[HSE06] Mg2SeS [R-3m]: theoretical Eg^dir = 3.73 eV, theoretical band gap including spin-orbit coupling = 2.76 eV, mass density = 3.50 g/cm^3, energy above the convex hull of competing phases = 21 meV atom⁻¹
[HSE06] orthorhombic VAl2O5 [Cmcm, orthorhombic]: theoretical Eg^dir = 2.27 eV, mass density = 3.85 g/cm^3, energy above the convex hull of competing phases = 27 meV atom⁻¹
[r2SCANh] tetragonal NiBi2O6 [P4_2/mnm, tetragonal]: theoretical Eg^dir = 0.47 eV, mass density = 8.53 g/cm^3
[HSE06+D3] low-temperature germanium disulfide [Fdd2, orthorhombic]: theoretical Eg^dir = 3.63 eV, theoretical band gap including spin-orbit coupling = 3.56 eV, mass density = 3.09 g/cm^3, energy above the convex hull of competing phases = 12 meV atom⁻¹ [lab value: density 3.01 g/cm³ (orthorhombic); GeS2 (amorphous): optical gap 3.15 eV]
[HSEsol] Ga2Te5 [I4/m]: theoretical Eg^dir = 1.48 eV, mass density = 6.04 g/cm^3, energy above the convex hull of competing phases = -13 meV atom⁻¹ [lab value: density 5.85 g/cm³ (tetragonal); Ga2Te5 (I4/m): smallest direct gap 1.36 eV (film, optical absorption corrected for scattering)]
[HSE06] gallium nitride (GaN): theoretical Eg^dir = 3.21 eV [lab value: band gap 3.5 eV (hexagonal, 0 K)]
[HSE06] triclinic TcW12Sc7O48 [P1, triclinic]: theoretical Eg^dir = 1.74 eV
[HSE06] monoclinic SrBaSiS4 [P2_1/c, monoclinic]: theoretical Eg^dir = 4.13 eV, theoretical band gap including spin-orbit coupling = 4.08 eV
[HSE06] tetragonal silver gallium telluride (AgGaTe2) [I-42d, tetragonal]: theoretical Eg^dir = 1.25 eV, theoretical band gap including spin-orbit coupling = 1.02 eV [lab value: band gap 1.32 eV (chalcopyrite, 298 K, direct), band gap 1.15 eV]
[HSE06] monoclinic GaK3S3 [P2_1/c, monoclinic]: theoretical Eg^dir = 3.92 eV, theoretical band gap including spin-orbit coupling = 3.82 eV, mass density = 2.35 g/cm^3, energy above the convex hull of competing phases = 8 meV atom⁻¹
[HSE06] orthorhombic CuGeAsS [I2_12_12_1, orthorhombic]: theoretical Eg^dir = 0.85 eV, theoretical band gap including spin-orbit coupling = 0.83 eV
[HSE06] monoclinic LaCsP2S6 [P2_1/c, monoclinic]: theoretical Eg^dir = 3.96 eV
[HSE06] NASICON-type NaHf2As3O12: theoretical Eg^dir = 6.23 eV
[HSE06] tetragonal InCd2AgSe4 [I-42m, tetragonal]: theoretical Eg^dir = 1.19 eV, theoretical band gap including spin-orbit coupling = 1.11 eV
[HSE06] monoclinic TaBa2N3 [C2/c, monoclinic]: theoretical Eg^dir = 3.01 eV, theoretical band gap including spin-orbit coupling = 2.99 eV
[HSE06] La2MgGeO6 [R-3]: theoretical Eg^dir = 6.10 eV
[HSE06] orthorhombic Al5As3S3 [Pmm2, orthorhombic]: theoretical Eg^dir = 2.25 eV, theoretical band gap including spin-orbit coupling = 2.24 eV
[HSE06] orthorhombic distrontium germanide (Sr2Ge) [Pnma, orthorhombic]: theoretical Eg^dir = 0.74 eV, theoretical band gap including spin-orbit coupling = 0.74 eV
[HSE06] tetragonal Ga2Hg5Se8 [I-4m2, tetragonal]: theoretical Eg^dir = 0.92 eV, theoretical band gap including spin-orbit coupling = 0.79 eV
[HSE06] Na2Zn2Se3 [C2/c]: theoretical Eg^dir = 2.61 eV
[r2SCANh] Bi23GaGe2O40 [P1]: theoretical Eg^dir = 3.69 eV, theoretical band gap including spin-orbit coupling = 3.38 eV, mass density = 8.89 g/cm^3, energy above the convex hull of competing phases = 15 meV atom⁻¹
[HSE06] Ge3SiO8 [P3221]: theoretical Eg^dir = 5.88 eV
[HSE06] monoclinic HgAg2GeTeS3 [Cm, monoclinic]: theoretical Eg^dir = 0.90 eV, theoretical band gap including spin-orbit coupling = 0.83 eV, mass density = 5.84 g/cm^3, energy above the convex hull of competing phases = 41 meV atom⁻¹
[HSE06] orthorhombic sodium metasilicate (Na2SiO3) [Cmc2_1, orthorhombic]: theoretical Eg^dir = 6.06 eV